First-principles data

Task: estimate the DFT-PBEsol result for IrSiTa (Pnma, no. 62).
Answer: V/N 14.5 A^3/atom
Experiment gives it a volume of 14.64 Å³/atom (diffraction).